Computed values

Within DFT-r2SCAN, pyrite-type PdN2 is found to have a volume of 10.5 Å³/atom.

Within SevenNet-0 (machine-learned potential), NbAuAg in Cmme, No. 67 (remark: doubtful: it relaxed to a cell whose proportions differ from the given one's by over 8%) is found to have a volume of 18.4 Å³/atom.

Within DFT-HSE06, Cu2CdSnSSe3 in Cm is found to have a volume of 24.0 Å³/atom.

Within HSE12s, FeSn4 in I4/mmm, No. 139 is found to have a volume of 22.5 Å³/atom.

La3RhZn2 in P4/mmm, No. 123 was studied in r2SCAN+D3(BJ), where its volume equals 24.7 Å³/atom.

Within DFT-PBEsol, Na2AgCuTe2 in P-6m2, No. 187 is found to have a volume of 24.7 Å³/atom.

Li2PdF3Cl in Amm2, No. 38 was studied in DFT-r2SCAN, where its volume equals 14.0 Å³/atom.

MgTi5 in P-6m2, No. 187 (under 10 GPa pressure) was studied in MS-PBEl, where its volume equals 16.6 Å³/atom.

Within DFT-HSE06, Ir3Zn in Pmmm, No. 47 is found to have a volume of 13.9 Å³/atom.

Within DFT-r2SCAN, Au2AgZn in P4/mmm, No. 123 (under 16 GPa pressure) is found to have a volume of 15.0 Å³/atom.

Within DFT-PBEsol, Ag2ZnSnS4 in I-42m (+0.5% biaxial strain in the (001) plane) is found to have a volume of 22.3 Å³/atom.

Mg2CdZnO4 in R-3m (+3% uniaxial strain along [0001]) was studied in DFT-PBEsol, where its volume equals 10.5 Å³/atom.

Within AM05+U, Cu2NiSiO4 in P2/m, No. 10 is found to have a volume of 9.8 Å³/atom.

Within DFT-PBEsol, RbInBr3 in Imm2 is found to have a volume of 40.3 Å³/atom.

TaRh2B4 in Immm, No. 71 (uniaxial [001] strain of -0.75%) was studied in SevenNet-0 (machine-learned potential) (remark: doubtful: it relaxed to a cell whose proportions differ from the given one's by over 8%), where its volume equals 9.8 Å³/atom.

Al2InP3 in P6_322, No. 182 (under biaxial strain of -1.2% in the (10-10) plane) was studied in DFT-r2SCAN, where its volume equals 17.6 Å³/atom.

In the lab, SrZrSi2O7 (P21/c) shows a volume of 13.28 Å³/atom (295 K, diffraction). Within rigid-ion Morse (force field), SrZrSi2O7 in C2, No. 5 is found to have a volume of 13.1 Å³/atom.

Within DFT-PBEsol, ZrWMo2 in Fm-3m, No. 225 is found to have a volume of 16.5 Å³/atom.

Within BEEF-vdW, In2SSe2 in Cc, No. 9 is found to have a volume of 31.0 Å³/atom.

Experiment gives InS (Pnnm) a volume of 23.29 Å³/atom (diffraction). Within CHGNet 0.3.0 (machine-learned potential), InS in Cmcm is found to have a volume of 24.7 Å³/atom.

Within AM05, Ag2TlBSe4 in I-4, No. 82 is found to have a volume of 23.6 Å³/atom.

Within PET-OMat-S+D3(BJ) (machine-learned potential), SrMg5Sb4 in P-3m1, No. 164 is found to have a volume of 27.3 Å³/atom.

Within SCAN+rVV10, Ta3In in P4/mmm is found to have a volume of 18.3 Å³/atom.

Within PET-MAD-S 1.6 (machine-learned potential), In2Al2As3P in R3m is found to have a volume of 24.9 Å³/atom.

Within DFT-PBEsol, HfAuIn in F-43m, No. 216 is found to have a volume of 21.8 Å³/atom.

TiSi3C4 in Cm was studied in DFT-PBEsol, where its volume equals 11.0 Å³/atom.

CaMgGa2Al in I-4m2, No. 119 was studied in DFT-PBEsol, where its volume equals 20.6 Å³/atom.

Within rVV10, N3Cl in Cmc21 (at 4 GPa) is found to have a volume of 13.9 Å³/atom.

Within DFT-PBEsol, ordered Ba0.5Sr0.5CaOTe in P3m1, No. 156 (under biaxial strain of +3.6% in the (0001) plane) is found to have a volume of 29.4 Å³/atom.

Within HSE12s, Ta4Pt in I4/m, No. 87 is found to have a volume of 17.4 Å³/atom.

When unstrained VO2 (Pnma) is measured, the volume is 11.21 Å³/atom (diffraction). paramontroseite VO2 (under biaxial strain of +2.4% in the (010) plane) was studied in HSE12s, where its volume equals 11.1 Å³/atom.

Within MACE-MPA-0 (machine-learned potential), Ti4MoCu3 in P4/mmm, No. 123 is found to have a volume of 14.9 Å³/atom.